Computed values

GGA-PBE run on TlAgTiMg, thin film exposing the (110) face, approx. thickness 10 Å, Ga instead of the outermost Tl finished: mean nearest-neighbour (NN) spacing = 2.818 Å, thickness t measured between outermost atomic centres = 7.535 Å, nearest-neighbor distance between a substituted site and the rest of the film = 2.746 Å
BLYP run on RuIrO4 (P-421m), Bi substituting for Ru, 1 in 4 finished: substitution energy E_sub = 2.35 eV
r²SCAN run on molybdenum dioxide, 2D form finished: electron affinity = 5.84 eV
r²SCAN run on ordered NiGe0.5Si0.5, thin film exposing the (100) face, approx. thickness 9 Å, Pt instead of the outermost Ge finished: workfunction = 5.08 eV
GGA-PBE run on PbFI, Au_Pb defect in a sheet, +1.5% in-plane biaxial strain, 1 in 8 substituted finished: theoretical max. energy gap near E_F = 1.206 eV, theoretical HOMO-LUMO gap = 0.000 eV
GGA-PBE run on Ga6MnLa2, thin film exposing the (111) face, ~10 Å thick, indexed on the ordered crystal's axes, outermost Ga replaced by Cd finished: electronic density of states near the Fermi level (within about 0.2 eV) = 0.976 states/eV per atom, DOS spin polarization near E_F = -2.52 %, highest spin magnetic moment among all atomic sites = 2.980 μ_B
GGA-PBE run on lithium gallate (#92) finished: volume per atom = 11.6 Å^3/atom; vs experiment: LiGaO2 (Pna21): volume = 10.75 Å³/atom (diffraction)
HSE run on (11-20)-oriented ordered Cd0.2Hg0.2Zn0.6S surface (#160), slab thickness = 3.9 Å finished: theoretical VBM–CBM gap = 3.18 eV
revPBE run on Al2Ga2GeO8 (#8), V_Al^{0} defect (6-fold site), calculated in a cell of 26 atoms finished: total spin moment m_s of the cell = 3 μ_B, highest spin magnetic moment among all atomic sites = 0.684 μ_B
GGA-PBEsol run on h-zirconium ruthenium phosphide (#189) finished: volume per atom = 14.9 Å^3/atom
GGA-PBE run on (10-10)-oriented Mg2Li surface (#164), slab thickness = 5.5 Å finished: workfunction = 2.99 eV
GGA-PBE run on (1 0 0)-oriented ordered PtGe0.5Si0.5 surface (#31), slab thickness = 3.7 Å finished: mean nearest-neighbour (NN) spacing = 2.458 Å, z_max − z_min of the slab's atomic positions = 2.994 Å, min. internuclear distance = 2.417 Å
GGA-PBEsol run on (1 0 0)-oriented W3Ge2Si4 surface (#12), slab thickness = 11.9 Å finished: specific surface energy = 2.70 J/m²
r²SCAN run on ordered Ga0.5Al0.5N (#156), Se_N defect (site 3 of 6), on 1 of 24 sublattice sites finished: substitution energy E_sub = 5.30 eV
EAM (force field) run on (0 0 1)-oriented gold surface, slab thickness = 8.3 Å finished: specific surface energy = 1.28 J/m²; vs experiment: Au (Fm-3m): mean surface energy = 1.41 J/m² (at melting point, in vacuum, zero creep)
GGA-PBEsol run on HfTaNbC3 (P3m1), (11-20) surface, 9.5 Å film finished: workfunction = 3.82 eV